Simulation summary

Within HSE06, VPbO2 [R-3m] is found to have a formation energy of -1.85 eV per atom. Within CAM-B3LYP, strontia (SrO) [P6₃mc] (at the lattice parameters of BaO) is found to have a theoretical band gap of 6.36 eV. Measurements on unstrained SrO (NaCl type, Fm-3m) find a band gap of 6.0 eV (approximate). Within LDA, Ir₂Nb₃V₃ [R32] is found to have a volume of 14.8 Å³ per atom. HfVTa4Nb4 [P-1] was studied in optPBE-vdW, where its theoretical band gap equals 0.00 eV. Within r2SCAN, wurtzite CdTe [P63mc] (+2% biaxial strain in the (11-20) plane) is found to have a theoretical band gap of 1.01 eV. In the lab, CdTe (P63mc) shows a band gap of 1.47 eV (film, UV-Vis absorption). Au₃Te₄V [P4̄3m] was studied in PET-OMAD-S+D3(BJ) (machine-learned potential), where its formation energy equals 0.06 eV per atom. Al₂GaN₄Sc [P3m1] was studied in PBEsol, where its static dielectric constant equals 10.6. Within BEEF-vdW, Au₂BaGa₂Sc [P3̄m1] is found to have a density of states within about 0.2 eV of the Fermi level of 0.610 states/eV per atom. HfIrLiPb [F4̄3m] was studied in r2SCAN, where its theoretical smallest direct gap equals 1.264 eV. Within r2SCAN, AlGa₅NP₅ [Cm] is found to have a highest zone-centre vibration of the computed cell of 542.5 cm⁻¹. Hf₃Se₅Te₃Ti [P3m1] (pressure: 2 GPa) was studied in r²SCAN+rVV10, where its density of states within about 0.4 eV of the Fermi level equals 0.266 states/eV per atom. IrPtW₂ [P4/mmm] was studied in SOGGA, where its volume equals 14.8 Å³ per atom. trihafnium tetranitride (Hf₃N₄) [C2/m] ((001) biaxial strain, ε_∥ = -2.25%, ε_⊥ = 0) was studied in PBEsol (remark: doubtful), where its mean electronic relative permittivity equals 10.64 and its long-wavelength refractive index (mean over directions) equals 3.262. Within HSE06, disilver trioxide (Ag₂O₃) [Fdd2] (-3% biaxial strain parallel to (100)) is found to have a lattice constant a of 10.64 Å, a lattice constant b of 12.36 Å, a lattice constant c of 3.704 Å, a density of 7.196 g/cm³, a mean distance to the nearest neighbour of 1.952 Å and a shortest distance from Ag to its first shell of neighbours of 1.936 Å. As measured, Ag2O3 (Fdd2) has a = 10.49, b = 12.869, c = 3.664 Å (diffraction, on the paper's own axes). As measured, unstrained Ag2O3 (Fdd2) has a density of 7.084 g/cm³. Cd₃HgSe₄ [Cm] was studied in HSE06 (remark: doubtful: it includes the strain energy of another functional's geometry), where its energy of mixing from CdSe and HgSe in the P63mc structure equals 2.009 meV/atom. Within rVV10, MoVS2Se2 [P3m1] is found to have a bulk modulus of 51 GPa.